## LaFe2P2 in I4/mmm, -0.8% biaxial strain in the (001) plane
DFT-r2SCAN results
DOS near E_F (about ±0.2 eV): 0.717 states/eV per atom

## Li2VOsO6 (lithium vanadium osmium oxide) in R3
MACE-MPA-0 (machine-learned potential) results
lowest Γ-point phonon frequency excluding acoustic modes (imaginary reported as negative): 128.2 cm^-1

## Co3Cu3Cd2N2 (cobalt copper cadmium nitride) in P-4m2, +2.4% biaxial strain in the (001) plane
PET-OMat-S (machine-learned potential) results
strain energy: 9.409 meV/atom
direction-averaged in-plane stress σ_ip (positive for tension): 5.099 GPa

## Ba2OsAlO6 in Fm-3m
TPSS results
remark: not the ground state
magnetic moment: 0.30 Bohr magnetons per atom

## GaAl2N3 (gallium aluminum nitride) in Cm, -1% biaxial strain in the (001) plane
DFT-PBE results
cell parameter a: 11.46 Å
lattice constant b: 3.126 Å
lattice parameter c: 7.522 Å
ρ: 4.222 g/cm^3
average distance from each atom to its closest neighbor: 1.904 Å
minimum distance from Al to its nearest neighbors: 1.885 Å

## InGaAl2Sb4 (indium gallium aluminum antimonide) in Pmm2, at 2 GPa
DFT-PBEsol results
electron band mass: 0.13 m₀

## elpasolite Cs2LiLaCl6
BLYP results
formation energy per atom: -2.41 eV atom⁻¹

## PtSSe in Cm, P3m1 order
GFN1-xTB (tight binding) results
remark: doubtful: it relaxed to a cell whose proportions differ from the given one's by over 8%
volume: 18.3 A^3/atom

## intermetallic CoNi2Cu3Sn2 in Pm, +3% uniaxial strain along [100], other dimensions held
DFT (LDA) results
DOS near E_F (about ±0.2 eV): 0.616 states/eV per atom
strain energy: 7.324 meV/atom
uniaxial stress (+ tensile, − compressive): 5.747 GPa

## intermetallic TiCu in R-3m
WC results
DOS near E_F (about ±0.2 eV): 1.117 states/eV per atom
Fermi-surface average of v_F: 3.483 10⁵ m/s

## ordered InAs0.5Sb0.5 in C222
LAK results
DOS near E_F (about ±0.2 eV): 0.391 states/eV per atom

## InGaAs2 in P3m1, +1.5% biaxial strain in the (11-20) plane
DFT-PBE results
volume: 27.3 A^3/atom

## cubic CsPbBr3 in Pm-3m
SevenNet-0 (machine-learned potential) results
volume: 43.4 A^3/atom
observed: volume = 40.45 Å³/atom (diffraction)

## AlMo in Cmmm
PET-OMat-S (machine-learned potential) results
volume: 15.9 A^3/atom

## TlInSSe in P4/mmm
WC results
calculated bandgap: 0.00 eV

## RbKCd2F6 in Fm-3m
DFT-r2SCAN results
volume: 17.2 A^3/atom